crystal & space group & system & measured & method & remark & result \\
\hline
YNbSi4 & C2 & Sc-on-Nb substitution (ScNb), 1 in 5 & - & DFT (PBEsol) & - & lattice constant a 3.652 Å; cell length b 15.29 Å; unit-cell parameter c 3.645 Å; average bond length at the dopant site (10 nearest neighbors) 2.748 Å; ΔV_atom/V_atom 1.109 % \\
WMo & C2/m & - & - & r2SCAN meta-GGA & - & lattice constant a 9.992 Å; cell length b 3.157 Å; unit-cell parameter c 8.948 Å \\
Cu2InGaO4 & Pmma & - & - & r2SCAN meta-GGA & - & lattice constant a 11.49 Å; cell length b 3.127 Å; unit-cell parameter c 5.468 Å \\
Mo2N & R-3m & - & Mo2N (fcc, Fm-3m): density 9.46 g/cm³ & DFT (PBE) & - & lattice constant a 2.901 Å; unit-cell parameter c 14.94 Å; density 9.419 g/cm^3; average distance from each atom to its closest neighbor 2.150 Å; minimum atomic pair distance r_min 2.150 Å \\
TiHfCN & I-4m2 & - & - & r2SCAN meta-GGA & - & lattice constant a 4.445 Å; unit-cell parameter c 8.927 Å \\
ordered Ge0.75Si0.25O2 & Immm & - & - & DFT (PBE) & - & lattice constant a 5.710 Å; cell length b 6.244 Å; unit-cell parameter c 6.267 Å \\
ordered W0.5Mo0.5N & P3m1 & - & - & r2SCAN meta-GGA & - & lattice constant a 2.921 Å; unit-cell parameter c 6.330 Å \\
ilmenite-type MnGeO3 & R-3 & - & a = 5.015, c = 14.324 Å (X-ray diffraction) & r2SCAN meta-GGA & - & lattice constant a 5.018 Å; unit-cell parameter c 14.37 Å \\
LiCrPBr & P3m1 & S-on-Br substitution (SBr), 1 in 9 & - & DFT (PBEsol) & - & lattice constant a 3.522 Å; unit-cell parameter c 6.349 Å; average bond length at the dopant site (6 nearest neighbors) 2.551 Å; ΔV_atom/V_atom -1.794 % \\
Ga2PAs & Pm & - & - & DFT-LDA & - & lattice constant a 6.743 Å; cell length b 3.892 Å; unit-cell parameter c 9.519 Å \\
Ti3MnO8 & P63mc & - & - & DFT (PBE) & - & lattice constant a 5.938 Å; unit-cell parameter c 8.848 Å \\
In3GaTeSe3 & Cm & - & - & PBE+D3(BJ) & - & lattice constant a 16.78 Å; cell length b 4.058 Å; unit-cell parameter c 7.001 Å; density 5.467 g/cm^3; average distance from each atom to its closest neighbor 2.613 Å; ∠(a, c) of the conventional cell 97.22 degrees \\
Te2GeO6 & P21/c & Cl-on-O substitution (ClO) (site 2 of 3), 1 in 24 & - & DFT (PBEsol) & - & lattice constant a 5.305 Å; cell length b 6.955 Å; unit-cell parameter c 9.014 Å; average bond length at the dopant site (2 nearest neighbors) 2.611 Å; ΔV_atom/V_atom 3.885 % \\
MoMn & Cmmm & - & - & DFT (PBE) & - & lattice constant a 3.122 Å; cell length b 4.279 Å; unit-cell parameter c 4.124 Å; density 9.097 g/cm^3; average distance from each atom to its closest neighbor 2.586 Å; minimum atomic pair distance r_min 2.586 Å \\
ordered Nb0.5Ta0.5Si & Pmm2 & - & - & DFT (PBEsol) & - & lattice constant a 3.220 Å; cell length b 4.000 Å; unit-cell parameter c 4.849 Å \\
Sn2Si3C5 & R3m & - & - & DFT (PBEsol) & - & lattice constant a 3.273 Å; unit-cell parameter c 40.46 Å \\
SrYCoO4 & I4mm & Ba-on-Sr substitution (BaSr), 1 in 5 & - & DFT (PBEsol) & - & lattice constant a 3.713 Å; unit-cell parameter c 11.93 Å; average bond length at the dopant site (9 nearest neighbors) 2.673 Å; ΔV_atom/V_atom 1.306 % \\
calcite-type AlBO3 & - & Ge-on-B substitution (GeB), 1 in 8 & - & DFT (PBEsol) & - & lattice constant a 4.538 Å; unit-cell parameter c 13.82 Å; average bond length at the dopant site (3 nearest neighbors) 1.785 Å; ΔV_atom/V_atom 3.465 % \\
ordered CuIn0.5Al0.5S2 & I-4 & - & - & DFT (PBE) & - & lattice constant a 5.461 Å; unit-cell parameter c 10.90 Å \\
cubic RbBH4 & F-43m & - & - & DFT (PBE) & doubtful & lattice constant a 7.035 Å \\
ordered AlAs0.5Sb0.5 & P2 & Sn-on-Al substitution (SnAl) (site 2 of 2), 1 in 12 & - & DFT (PBEsol) & - & lattice constant a 5.993 Å; cell length b 5.978 Å; unit-cell parameter c 9.322 Å; average bond length at the dopant site (4 nearest neighbors) 2.763 Å; ΔV_atom/V_atom 1.929 % \\
ordered Zn0.5Hg0.5S0.5Te0.5 & R3m & - & - & DFT (PBE) & - & lattice constant a 4.309 Å; unit-cell parameter c 20.91 Å \\
Li4MoFe3P4 & Amm2 & - & - & DFT (PBE) & - & lattice constant a 3.691 Å; cell length b 7.503 Å; unit-cell parameter c 12.32 Å \\
tungstenite (WS2) & P63/mmc & under +2% of biaxial strain in the (0001) plane & unstrained WS2 (P63/mmc): a = 3.153, c = 12.323 Å (diffraction) & PBE+D3(BJ) & - & lattice constant a 3.217 Å; unit-cell parameter c 12.06 Å \\
ordered Sn0.25Si0.75O2 & Pmmm & Sb-on-Si substitution (SbSi) (site 1 of 3), 1 in 9 & - & DFT (PBEsol) & - & lattice constant a 2.871 Å; cell length b 6.304 Å; unit-cell parameter c 6.269 Å; average bond length at the dopant site (6 nearest neighbors) 2.031 Å; ΔV_atom/V_atom 5.635 % \\
Al6P5As & P3m1 & - & - & DFT (PBEsol) & - & lattice constant a 3.893 Å; unit-cell parameter c 19.07 Å \\
Na2Ti2Sb2O & I4/mmm & Mg-on-Na substitution (MgNa), 10% Mg & - & DFT (PBEsol) & - & lattice constant a 4.098 Å; unit-cell parameter c 16.56 Å; ΔV_atom/V_atom -0.604 % \\
Sc2InAl3N6 & P31m & - & - & DFT (PBEsol) & - & lattice constant a 5.689 Å; unit-cell parameter c 5.346 Å; density 4.097 g/cm^3; average distance from each atom to its closest neighbor 1.946 Å; minimum atomic pair distance r_min 1.883 Å \\
rock-salt ZrN & Fm-3m & C substituting for N, 1 in 16 & - & r2SCAN meta-GGA & - & lattice constant a 4.594 Å; average bond length at the dopant site (6 nearest neighbors) 2.280 Å; ΔV_atom/V_atom 0.515 % \\
SrCuP & P63/mmc & - & a = 4.146, c = 8.376 Å (X-ray diffraction) & DFT (PBE) & - & lattice constant a 4.140 Å; unit-cell parameter c 8.557 Å; density 4.763 g/cm^3; average distance from each atom to its closest neighbor 2.663 Å; minimum atomic pair distance r_min 2.390 Å \\
PtPdSi2 & P21/m & - & - & r2SCAN meta-GGA & - & lattice constant a 5.578 Å; cell length b 3.570 Å; unit-cell parameter c 6.010 Å; ∠(a, c) of the conventional cell 90.18 degrees \\
WMoO6 & Amm2 & - & - & DFT (PBEsol) & - & lattice constant a 7.372 Å; cell length b 5.491 Å; unit-cell parameter c 5.523 Å; density 5.581 g/cm^3; average nearest-neighbor distance around Mo (CN = 4) 1.803 Å \\